K2MnU3O11 (R-3c): calculated and measured properties

Volume
- calculated, r2SCAN+U: 14.66 Å³/atom
- lab: 14.58 Å³/atom (296 K, diffraction)